Q: What does PBE+D3(BJ) give for BiVSe4 (Cm)?
A: The computed band gap is 0.0 eV.

Task: estimate the DFT (PBEsol) result for SnTiMg4O8 (F-43m, #216) (+4.5% shear deformation between [110] and [001]).
Answer: computed band gap 2.8 eV

Task: estimate the WC result for PbBaOS (R3m, #160) (uniaxial strain ∥ [0001]: +2%).
Answer: computed band gap 1.9 eV

Q: What does r2SCAN meta-GGA give for CdTiPAs (R3m) (-2% biaxial strain in the (0001) plane)?
A: The computed band gap is 0.5 eV.

Task: estimate the DFT (PBE) result for ordered IrPdGe0.5Si0.5 (P3m1, #156) (+1.5% biaxial strain parallel to (10-10), zero out-of-plane strain).
Answer: computed band gap 0.0 eV

Task: estimate the PBE0 result for wurtzite tin carbide.
Answer: computed band gap 2.3 eV

Q: What does DFT (PBE) give for MnNiZn2Te4 (Pmm2) (-2% biaxial strain in the (001) plane) (remark: doubtful)?
A: The computed band gap is 0.0 eV.

Measurements on LaCuOS (P4/nmm) find a band gap of 3.1 eV.
Q: What does HSE06 hybrid DFT give for lanthanum copper oxysulfide (LaCuOS) (P4/nmm, #129)?
A: The computed band gap is 2.9 eV.

Q: What does HSE06@PBE give for NaH2N (I-4, #82) (pressurized to 2 GPa)?
A: The computed band gap is 3.6 eV.

Q: What does HSEsol give for Li2BiSbS4 (Pmma)?
A: The computed band gap is 0.0 eV.

As measured, unstrained Rb2PtI6 (Fm-3m) has a band gap of 1.33 eV (powder).
Q: What does HSE06 hybrid DFT give for rubidium hexaiodoplatinate (Rb2PtI6) (Fm-3m, #225) (+3% biaxial strain parallel to (001), zero out-of-plane strain)?
A: The computed band gap is 1.3 eV.

Experiment gives Al0.5In0.5P (alloy, F-43m) a smallest direct gap of 2.61 eV (film, 6e+17 carriers per cm³, p-type cladding layer in laser structure, photoreflectance).
Task: estimate the B3PW91 result for InAlP2 (P-4m2) (-3% uniaxial strain along [001], other dimensions held).
Answer: computed band gap 2.8 eV